compound & space group & system & theory & remark & volume [Å³/atom] & measured \\
\hline
CaPbRu$_2$O$_6$ & I$\bar{4}$2m & - & MACE-MPA-0 (machine-learned potential) & - & 12 & - \\
Ag$_2$CuSb & Pmm2 & - & SevenNet-l3i5 (machine-learned potential) & - & 18 & - \\
SiO$_2$ (silicon dioxide) & Fddd & (001)-plane biaxial strain: +1% & PET-OMAD-S (machine-learned potential) & - & 14 & unstrained SiO2 (P3221): volume = 12.57 Å³/atom (diffraction) \\
Sn$_3$Ge & C2/m & - & SevenNet-0 (machine-learned potential) & doubtful: it relaxed to a cell whose proportions differ from the given one's by over 8% & 27 & - \\
CdAgZn2 & Fm-3m & - & PBEsol & - & 16 & - \\
P$_4$SeS$_5$ & Cm & - & PBE+D3(BJ) & - & 19 & - \\
purple plague (AuAl$_2$) & - & uniaxially strained by -1.6% along [001] & PBE+D3(BJ) & - & 18 & unstrained AuAl2 (Fm-3m): volume = 18.00 Å³/atom (diffraction) \\
NaLiCu2Te2 & P-3m1 & - & PBE & - & 21 & - \\
hcp yttrium & - & - & PET-OMat-S (machine-learned potential) & - & 33 & volume = 33.18 Å³/atom (diffraction) \\
SnSi3O8 & C2/m & - & PBEsol & - & 9 & - \\
Ga3Li & Pm-3m & -2.4% biaxial strain in the (111) plane & LDA & - & 15 & - \\
CaAl$_2$TiO$_6$ & R32 & - & PBEsol & - & 10 & - \\
YScAlN$_3$ & I4mm & - & SevenNet-0+D3(BJ) (machine-learned potential) & - & 12 & - \\
Mn$_2$Fe$_3$Ni$_5$ & P2/m & - & PBE & - & 12 & - \\
YSc$_2$N$_3$ & P$\bar{3}$m1 & uniaxially strained by +2% along [0001] & PET-OMat-S+D3(BJ) (machine-learned potential) & - & 12 & - \\
TiTa$_8$AlC$_6$ & P$\bar{6}$m2 & - & MACE-MPA-0 (machine-learned potential) & - & 13 & - \\
In$_2$Te$_5$ (diindium pentatelluride) & I4/m & - & MACE-MPA-0 (machine-learned potential) & - & 37 & In2Te5 (C2/c): volume = 35.19 Å³/atom (diffraction) \\
Ga$_6$NP$_5$ & C222 & (001)-plane biaxial strain: +2.4% & GFN1-xTB (tight binding) & - & 21 & - \\
TiTa$_2$W$_2$Cr & C2/m & - & SevenNet-l3i5 (machine-learned potential) & - & 16 & - \\
NaLiS$_2$ & P3m1 & (0001)-plane biaxial strain: +0.5% & PBEsol & - & 19 & - \\
SnGe$_3$Si & R3m & - & LDA & - & 24 & - \\
HfTiZr$_2$O$_8$ & P$\bar{1}$ & (001)-plane biaxial strain: -3% & r²SCAN & - & 12 & - \\
HfCo6Ge3Si3 & P-6m2 & at 6 GPa & SevenNet-0 (machine-learned potential) & - & 12 & - \\
RbMg4ScAs4 & P2/m & - & PBEsol & - & 23 & - \\
MgCd$_3$S$_4$ & R3m & uniaxially strained by +0.8% along [0001] & MACE-MPA-0 (machine-learned potential) & - & 26 & - \\
Ta$_2$NbN$_3$ & P$\bar{6}$ & - & PET-OMat-S (machine-learned potential) & - & 12 & - \\
SrTiNi$_2$Bi$_2$ & R3m & (0001)-plane biaxial strain: -1.6% & PBEsol & - & 22 & - \\
InGaN2 & P-4m2 & - & PET-OMat-S (machine-learned potential) & - & 14 & - \\
La$_3$Si$_2$ & P4/mbm & external pressure of 3 GPa & SevenNet-l3i5 (machine-learned potential) & - & 27 & - \\
In$_2$Ga$_3$N$_5$ & R3m & - & PW91 & - & 14 & - \\
HfW2TiO8 & Cmm2 & -0.75% biaxial strain in the (001) plane & PET-OMAD-S (machine-learned potential) & - & 11 & - \\
MoFe2Al & I4/mmm & - & PBE & - & 13 & - \\